DFT results

N12 gives P2SSe2 (R-3m) (remark: doubtful: it includes the strain energy of another functional's geometry) an energy of formation of 0.15 eV per atom.
WC predicts that TaNi4Cu (F-43m) (remark: doubtful: it includes the strain energy of another functional's geometry) has an energy of formation of -0.24 eV per atom.
r2SCAN+D3(BJ) gives BaKAuF₆ (No. 5) an energy of formation of -2.54 eV per atom.
r²SCAN gives L10 TaIr an energy of formation of -0.64 eV per atom.
GGA-PBEsol predicts that Cd₂HgO₃ (No. 166) has an energy of formation of -0.84 eV per atom.
DFT-LDA gives MgGeSe3 (R-3) an energy of formation of -0.53 eV per atom.
PET-OMat-S (machine-learned potential) gives Mg₂Pd₃Sb (No. 164) an energy of formation of -0.65 eV per atom.
DFT-LDA gives LaSc2Ga2 (I4/mmm) (remark: doubtful: it includes the strain energy of another functional's geometry) an energy of formation of -0.48 eV per atom.
r²SCAN gives TiRu2Al3 (P4/mmm) an energy of formation of -0.64 eV per atom.
DFT-LDA gives Al₂Ga₂N₃As (No. 156) an energy of formation of -0.68 eV per atom.
optB86b-vdW predicts that LaAl₃ (No. 59) has an energy of formation of -0.42 eV per atom. As measured, LaAl3 (P63/mmc) has a formation enthalpy of -176 kJ/mol (powder, direct calorimetry).
DFT-LDA gives Ca₃ZnO₄ (No. 6) (remark: doubtful: it includes the strain energy of another functional's geometry) an energy of formation of -2.78 eV per atom.
MACE-MPA-0 (machine-learned potential) gives cristobalite-type PNO (No. 24) an energy of formation of -1.26 eV per atom. In the lab, PNO (alloy, I-42d) shows a formation enthalpy of -371.7 kJ/mol (298 K, high-temperature solution calorimetry in sodium molybdate melt).
vdW-DF2 gives HfMo₂O₈ (No. 164) an energy of formation of -2.80 eV per atom.
vdW-DF-cx predicts that Ta₃Ir₂In₃ (No. 189) (remark: doubtful: it includes the strain energy of another functional's geometry) has an energy of formation of -0.18 eV per atom.
GGA-PBEsol predicts that Nb₃VNi₄ (No. 107) has an energy of formation of -0.14 eV per atom.